Computed values

Task: estimate the PBE result for GeSiO4 (Cmmm) (+1.5% shear strain between [001] and [010]) (remark: without LO-TO splitting).
Answer: highest zone-center phonon 846 cm-1

Task: estimate the r²SCAN result for ordered PbHf0.5Ti0.5O3 (P4mm, tetragonal).
Answer: formation energy -2.72 eV/atom

Q: What does PET-MAD-S 1.6 (machine-learned potential) give for ordered Mg2Ge0.5Si0.5O4 (P3m1, trigonal) (uniaxial strain ε = +0.8% along [0001])?
A: The energy relative to the unstrained cell is 0.662 meV/atom and the uniaxial stress, positive in tension is 2.479 GPa.

Task: estimate the SCAN result for rutile IrO2 (uniaxial strain ε = -2% along [001]).
Answer: volume 10.5 Å³/atom
In experiments on unstrained IrO2 (P42/mnm), the volume is 10.68 Å³/atom (diffraction).

Q: What does r²SCAN give for ordered Mg0.5Zn0.5O (Cm, monoclinic) ((100) plane strained biaxially by +1%)?
A: The volume is 11.9 Å³/atom.

Task: estimate the MACE-MPA-0 (machine-learned potential) result for a two-dimensional structure of FeBr2 (under an in-plane biaxial strain of +3%).
Answer: energy relative to the unstrained cell 9.166 meV/atom and mean in-plane stress, positive in tension 1.115 N/m

Task: estimate the LDA result for WTiSSe3 (P3m1).
Answer: calculated band gap 0.00 eV

Q: What does optB88-vdW give for PdPt2Ni (Pmmm, orthorhombic) (at the lattice parameters of CoPt2Ni)?
A: The magnetic moment is 0.23 μB/atom.

Q: What does PBEsol give for Sr2BiTaO6 (Amm2, orthorhombic) ((010) plane strained biaxially by +2%)?
A: The longest distance from Bi to its first shell of neighbours is 2.396 Å and the strain normal to the (010) plane is -1.677 %.

Q: What does PBE give for L12 ScAl3 (Pm-3m, cubic) ((001) plane strained biaxially by -1.5%)?
A: The volume is 16.9 Å³/atom.

Q: What does PBE give for a two-dimensional structure of NbTe2?
A: The density of states within about 0.2 eV of the Fermi level is 1.053 states/eV per atom and the mean in-plane Young's modulus of the sheet is 53.86 N/m.

Task: estimate the PBE result for Ru2CoNiSi8 (R-3m, rhombohedral).
Answer: volume 14.1 Å³/atom

Q: What does PBE give for orthorhombic PtSi ((001) plane strained biaxially by -1.2%)?
A: The longest distance from Si to its first shell of neighbours is 2.854 Å and the strain normal to the (001) plane is 1.165 %.

Q: What does PBEsol give for ordered Pt3Ga0.5Al0.5 (P4/mmm, tetragonal) (at 1.5 gigapascals)?
A: The density of states within about 0.2 eV of the Fermi level is 0.644 states/eV per atom.

Task: estimate the MACE-MPA-0 (machine-learned potential) result for ScNbP2 (Pmc2_1, orthorhombic).
Answer: shear modulus (Hill average) 55.86 GPa, Young's modulus (Hill average) 147.8 GPa, highest zone-centre vibration of the computed cell 295.2 cm⁻¹, Poisson's ratio (Hill average) 0.323, longitudinal speed of sound in a polycrystal 6.368 km/s and transverse speed of sound in a polycrystal 3.259 km/s

Task: estimate the PBEsol result for WO3 (P4/nmm) (+0.75% biaxial strain in the (001) plane).
Answer: lattice constant a 5.378 Å, lattice constant c 3.891 Å, density 6.843 g/cm³, mean distance to the nearest neighbour 1.846 Å, shortest distance from O to its first shell of neighbours 1.779 Å and longest distance from O to its first shell of neighbours 1.912 Å
In experiments on unstrained WO3 (monoclinic, P21/c), the density is 7.2 g/cm³. In experiments on unstrained WO3 (tetragonal, P4/nmm), a = 5.25, c = 3.915 Å (above 700 °C).